We ran GGA-PBEsol on β-Cu₂P₂O₇ and found that its volume is 11 Å³ per atom. Experiment gives Cu2P2O7 (C2/m) a volume of 10.91 Å³/atom (diffraction).
We ran GGA-PBE on Hf₃N₄ (space group R3̄, rhombohedral) and found that its volume is 18 Å³ per atom. Experiment gives Hf3N4 (I-43d) a volume of 10.75 Å³/atom (diffraction).
We ran r²SCAN+rVV10 on KH₃PO₄Cl (space group P3, trigonal) and found that its volume is 12 Å³ per atom.
When Mn3Co3B2 (space group P21) is calculated with r²SCAN, the volume is 10 Å³ per atom.
When URhGe (space group Pnma, orthorhombic) is calculated with r²SCAN, the volume is 19 Å³ per atom.
We ran r²SCAN on BaMnPdAs₂ (space group P4/nmm, tetragonal) and found that its volume is 22 Å³ per atom.
We ran r²SCAN+U+rVV10 on MnI₂ (space group Pbcn, orthorhombic) and found that its volume is 33 Å³ per atom.
When LiSrNbO₄ (space group I4̄, tetragonal) is calculated with r²SCAN, the volume is 15 Å³ per atom.
When Tl₂BaO₄ (space group Fd3̄m, cubic) is calculated with r²SCAN, the volume is 18 Å³ per atom.
When RbBaCl₃ (space group R3̄, rhombohedral) is calculated with r²SCAN, the volume is 40 Å³ per atom.
When YNbCo₄Sn₂ (space group P4/mmm, tetragonal) is calculated with r²SCAN, the volume is 16 Å³ per atom.
We ran r²SCANh on LiCaP₇ (space group P2₁2₁2₁, orthorhombic) and found that its volume is 24 Å³ per atom.